DFT results

BiFO$_{2}$Pb in P2$_{1}$/m, tin dopant on a lead site (Sn$_\text{Pb}$), 1 out of 6
functional: r²SCAN
calculated largest eigenvalue gap in the neighborhood of the Fermi level: 2.253 eV
calculated electronic gap between occupied and empty levels: 2.253 eV

MnPt$_{2}$Se$_{6}$, neutral selenium antisite on the platinum site (Se$_\text{Pt}$) in a sheet, 27-atom simulation cell
functional: sX-LDA
remark: doubtful: the k-mesh, or the interpolation on it, may be too coarse
calculated largest eigenvalue gap in the neighborhood of the Fermi level: 0.406 eV

AgAlSe$_{4}$Si in I-4
functional: AM05
calculated largest eigenvalue gap in the neighborhood of the Fermi level: 1.780 eV
calculated electronic gap between occupied and empty levels: 1.780 eV

MoO$_{3}$ in P1, neutral vacant molybdenum site (Va$_\text{Mo}$) (site 1 of 4), 32-atom simulation cell
functional: r²SCAN
calculated largest eigenvalue gap in the neighborhood of the Fermi level: 1.224 eV
calculated electronic gap between occupied and empty levels: 1.224 eV
experiment: undoped MoO3 (α, orthorhombic, Pnma): optical gap 3.1 eV (powder, 298 K, approximate, UV-Vis diffuse reflectance)

ordered Cs$_{0.5}$Na$_{0.5}$C in Pbcm, nitrogen dopant on a carbon site (N$_\text{C}$) (5-fold site), 1 out of 16
functional: r²SCAN
remark: doubtful: the moment doesn't fit the electron count, so bands are partly filled on this k-mesh
calculated largest eigenvalue gap in the neighborhood of the Fermi level: 3.166 eV
calculated electronic gap between occupied and empty levels: 0.000 eV

Ta3NbO10 in Cm, N substituting for O (site 8 of 8), 10% N
functional: r²SCAN
calculated largest eigenvalue gap in the neighborhood of the Fermi level: 1.596 eV
calculated electronic gap between occupied and empty levels: 1.596 eV

Ge$_{2}$PtS$_{2}$Te$_{2}$, 2D sheet
functional: r²SCAN+D3(BJ)-ATM
calculated largest eigenvalue gap in the neighborhood of the Fermi level: 1.134 eV
calculated electronic gap between occupied and empty levels: 1.134 eV

MgTe$_{3}$Zn$_{2}$ in I-4m2, neutral magnesium antisite on the zinc site (Mg$_\text{Zn}$), 30-atom simulation cell
functional: GW (G0W0@r²SCAN)
calculated largest eigenvalue gap in the neighborhood of the Fermi level: 2.835 eV
calculated electronic gap between occupied and empty levels: 2.835 eV

orthorhombic GeS in Pnma
functional: DD-RSH-CAM
calculated largest eigenvalue gap in the neighborhood of the Fermi level: 1.839 eV
calculated electronic gap between occupied and empty levels: 1.839 eV
experiment: band gap 1.59 eV (single crystal, room-temperature absorption)

ordered Sn$_{0.25}$Si$_{0.25}$Ge$_{0.5}$ in C222
functional: BEEF-vdW
calculated largest eigenvalue gap in the neighborhood of the Fermi level: 0.350 eV
calculated electronic gap between occupied and empty levels: 0.350 eV

rhombohedral LaAlO3 in R-3c, Pb substituting for Al, 25% Pb
functional: r²SCAN
calculated largest eigenvalue gap in the neighborhood of the Fermi level: 2.034 eV
calculated electronic gap between occupied and empty levels: 0.086 eV
experiment: undoped LaAlO3 (R-3c): band gap 5.6 eV (single crystal, optical measurement)

γ-InSe
functional: vdW-DF
calculated largest eigenvalue gap in the neighborhood of the Fermi level: 0.484 eV
calculated electronic gap between occupied and empty levels: 0.484 eV
experiment: band gap 1.25 eV (γ, single crystal, 298 K, PL peak energy, exfoliated multilayer flake about 20 nm thick, photoluminescence)